Calculations on the (11-20) surface plane of LiSrP (space group #194) (10.9 Å thick) with TASK yield a calculated direct band gap of 2.498 eV. Calculations on the (110) surface plane of BaScAuS3 (space group #63) (11.3 Å thick) with DFT-HSE06 yield a calculated direct band gap of 2.491 eV. Calculations on a film, in (11-20) orientation, of MgLa2HfO6 (about 11 Å thick, with sulfur in place of the outermost oxygen) with SG4 yield a calculated direct band gap of 3.140 eV. Calculations on a freestanding sheet of In7GaSe8 (space group #8) (1-layer) with HSE12s+SOC yield a calculated direct band gap of 2.420 eV. Calculations on FrICl2 (space group R-3m) with DFT-PBEsol yield a calculated direct band gap of 2.493 eV. With DFT-HSE06, we obtain for a (10-10) film of MgSc2SnO6 (about 9 Å thick (on the ordered crystal's own axes), with Al for the outermost Sc) a calculated direct band gap of 2.065 eV. With HSE06+D3, we obtain for In5GaTeSe5 (space group #8) a calculated direct band gap of 1.167 eV. Calculations on PbCdZn2Se4 (space group #82) with DFT-HSE06 yield a calculated direct band gap of 2.531 eV. With DFT-HSE06, we obtain for the (100) surface plane of Cd3Zn2Te5 (space group #119) (6.7 Å thick) a calculated direct band gap of 2.260 eV. Experimentally, Zn0.40Cd0.60Te (alloy, F-43m) has a band gap of 1.84 eV (film, 4.5 K, exciton photoluminescence plus binding energy). With HSEsol, we obtain for the (100) surface plane of alpha-V2O5 (space group #59) (5.3 Å thick) a calculated direct band gap of 4.019 eV. Measurements on bulk V2O5 (Pmmn) find a smallest direct gap of 2.3 eV (powder, diffuse reflectance). Calculations on the (100) surface of CaWO4 (space group I41/amd) (11.0 Å film) with DFT-HSE06 yield a calculated direct band gap of 6.064 eV. Calculations on Cd3ZnSTe3 (space group #160) with HSE12 yield a calculated direct band gap of 1.409 eV. Calculations on the (010) surface plane of Bi2O3 (space group #60) (10.4 Å thick) with DFT-PBEsol yield a calculated direct band gap of 2.316 eV. When bulk Bi2O3 (β, tetragonal, P-421c) is measured, the band gap is 2.58 eV. Calculations on Fr5Br4I (space group #71) with TASK yield a calculated direct band gap of 6.533 eV. With DFT-HSE06, we obtain for the (010) surface plane of Ba2BiNbO6 (space group #12) (12.0 Å thick) a calculated direct band gap of 3.742 eV. When Ba2BiNbO6 (double perovskite, R-3) is measured, the smallest direct gap is 3.24 eV (film, UV-vis transmission and reflection). Calculations on a freestanding sheet of In3Ga3S2Te4 (space group #8) (number of layers: 2) with rVV10 yield a calculated direct band gap of 0.914 eV. Calculations on avogadrite (KBF4) (space group Pnma) with HISS yield a calculated direct band gap of 11.55 eV. Calculations on the (100) surface plane of InGaAs2 (space group #115) (10.4 Å thick) with DFT-HSE06 yield a calculated direct band gap of 1.328 eV. In the lab, Ga0.5In0.5As (alloy, F-43m) shows a band gap of 0.72 eV (polycrystal, 300 K, direct, n = 5e16 to 2.5e18 cm-3, photoconductivity). Calculations on ScSbTe3 (space group #62) with WC yield a calculated direct band gap of 0.710 eV. Calculations on the (001) surface plane of ScMoO4F (space group #12) (14.8 Å thick) with DFT-HSE06 yield a calculated direct band gap of 5.407 eV. Calculations on KLiCu2Cl4 (space group #23) with DFT-HSE06 yield a calculated direct band gap of 4.542 eV. With DFT-HSE06, we obtain for the (001) surface plane of scheelite ScVO4 (5.3 Å thick) a calculated direct band gap of 4.722 eV. Measurements on bulk ScVO4 (I41/amd) find an optical gap of 3.49 eV (77 K, lowest band of the luminescence excitation spectrum). With DFT-HSE06, we obtain for the (10-10) surface plane of Pb5SnS4Se2 (space group #164) (10.9 Å thick) a calculated direct band gap of 1.215 eV. With DFT-r2SCAN, we obtain for the (10-11) surface plane of Hf2CN4 (space group #164) (11.3 Å thick) a calculated direct band gap of 3.208 eV. With DFT-PBEsol, we obtain for the (11-20) surface plane of CdInPSe (space group #160) (10.5 Å thick) a calculated direct band gap of 1.157 eV. Calculations on Rb2TeBr4I2 (space group #87) with DFT-r2SCAN yield a calculated direct band gap of 2.312 eV. Calculations on the (100) surface plane of Rb2PBr5 (space group #107) (7.7 Å thick) with DFT-HSE06 yield a calculated direct band gap of 3.819 eV. Calculations on a freestanding sheet of SbSeO (space group #5) (1-layer) with HSE06+D3(BJ) yield a calculated direct band gap of 2.241 eV. With DFT-HSE06, we obtain for the (11-20) surface plane of Ga3Al2P3Sb2 (space group #160) (6.1 Å thick) a calculated direct band gap of 0.801 eV. With DFT-HSE06, we obtain for FrKI2 (space group #166) a calculated direct band gap of 4.556 eV. Calculations on a film, in (100) orientation, of Sc5SbSe5 (~12 Å thick, indexed on the ordered crystal's axes, outermost Sc replaced by Bi) with DFT-r2SCAN yield a calculated direct band gap of 0.619 eV. Calculations on the (10-10) surface plane of Na3Ba3As2Bi (space group #189) (14.2 Å thick) with DFT-HSE06 yield a calculated direct band gap of 0.723 eV.